Compound, Space group, Functional, Incompressibility [GPa], experimental value
MgGaH5, Pnma, DFT-r2SCAN, 16, -
wurtzite gallium antimonide, -, r2SCAN+rVV10, 56, "GaSb (F-43m): bulk modulus = 56.4 GPa (at 298 K, from ultrasonic wave velocities)"
NaSb, P21/c, r2SCAN+rVV10, 24, -
orthorhombic GeOZr3, "Cmcm, #63", r2SCAN+rVV10, 163, -
monoclinic AlCa7Ir16O48, "Cm, #8", DFT-r2SCAN, 104, -
orthorhombic B6Nb3Ti2, "Cmmm, #65", DFT-r2SCAN, 259, -
monoclinic Nb4Zr, "C2/m, #12", DFT-r2SCAN, 148, -
orthorhombic Ga8O14Si, "Pmc21, #26", DFT-r2SCAN, 95, -
orthorhombic N3ScTi2, "Immm, #71", DFT-r2SCAN, 266, -
monoclinic Cl2O7Sm2Ta2, "C2/m, #12", DFT-r2SCAN, 143, -
KNa3Li12Si4O16, I4/m, DFT-r2SCAN, 77, -
Ni2GeO4, Fd-3m, r2SCAN+U+rVV10, 213, bulk modulus = 203 GPa
Hf2NbC3, P-3m1, DFT-r2SCAN, 269, -
Al2Ge2O7, C2/c, DFT-PBEsol, 109, -
monoclinic Cd2Hg2Te5Zn, "C2, #5", r2SCAN+rVV10, 45, -
monoclinic Ag8In8NTe15, "C2, #5", DFT-r2SCAN, 42, -
tetragonal Ge2LaMn2, "I4/mmm, #139", DFT-r2SCAN, 79, -
rhombohedral Pd3S4, "R-3m, #166", r2SCAN+rVV10, 66, -
stannite-type CZTSe, -, DFT-r2SCAN, 64, -
monoclinic Ge3SbTe6, "P21/m, #11", r2SCAN+rVV10, 28, -
tetragonal CoSi4, "I4/mmm, #139", DFT-PBEsol, 154, -
Mg4ZnSe5, R3m, DFT-r2SCAN, 52, -
monoclinic LaMg3Rh, "P21/m, #11", DFT-r2SCAN, 49, -
tetragonal CuP2Sm, "I4/mmm, #139", DFT-r2SCAN, 109, -